Simulation summary

V₆GeAs (Pm3̄) by r²SCAN → formation energy from the elements -0.46 eV per atom
NaO4Cl (I-42m) by MACE-MPA-0 (machine-learned potential) → formation energy from the elements -0.75 eV per atom [experimental value: NaO4Cl (Cmcm): formation enthalpy = -382.8 kJ/mol (powder, 298.15 K, solution calorimetry)]
PdTe₅ (P2/m), shear strain of +1.8% between the [100] and [010] directions by PBEsol → frequency of the lowest Γ-point optical mode (negative values denote imaginary frequencies) 63.11 1/cm
AlAs (aluminum arsenide) (P4₂/mnm) by GFN1-xTB (tight binding) (remark: without LO-TO splitting) → ω_max(Γ) 354 1/cm [experimental value: AlAs (zinc blende, F-43m): highest zone-centre phonon = 363 cm⁻¹ (Raman)]
GeBiO₂I (I4mm) by HSE06 → computed band gap 2.62 eV
ZnCaSi₂N₄ (I4̄) by PBEsol → bulk modulus B 161 GPa
Sr₂SeH₂ (I4/mmm) by HSE06 → computed minimum vertical band gap 3.265 eV
Ga₄As₃Sb (P3m1) by PET-OMat-S (machine-learned potential) → formation energy from the elements -0.25 eV per atom
rock-salt sodium bromide by r²SCAN → directionally averaged lattice thermal conductivity κL at room temperature 3.259 W/mK, direction-averaged lattice contribution to the thermal conductivity at room temperature with every element isotopically pure 3.283 W/mK [experimental value: thermal conductivity = 2.38 W/(m K) (298 K)]
In₃Pd₂ (P3̄m1), [112̄0] axis strained uniaxially by +1% by HSE06 → mean atomic volume 20.1 Å^3/atom
Al₅As₄Sb (Imm2) by r2SCAN+D3(BJ) → orientationally averaged effective hole mass (harmonic average) 0.341 m_e
AlNi₆Mo (P4/mmm) by rev-vdW-DF2 (remark: doubtful: it includes the strain energy of another functional's geometry) → formation energy from the elements -0.27 eV per atom
Ti2Ga (Immm) by PET-OMAD-S (machine-learned potential) → formation energy from the elements -0.38 eV per atom [experimental value: Ti2Ga (P63/mmc): formation enthalpy = -0.404 eV per atom (give or take 0.015, by high-temperature direct synthesis calorimetry)]
Ag₂Si (R3̄m) by PBEsol (remark: without LO-TO splitting) → ω_max(Γ) 340 1/cm
In₂ScN₃ (P3̄m1), -1.5% (0001) biaxial strain by SOGGA → mean atomic volume 11.8 Å^3/atom
PbCaC₄N₄S₄ (C2) by HSE06 → mean distance d_avg of the 4 nearest atoms from the Ca site 2.513 Å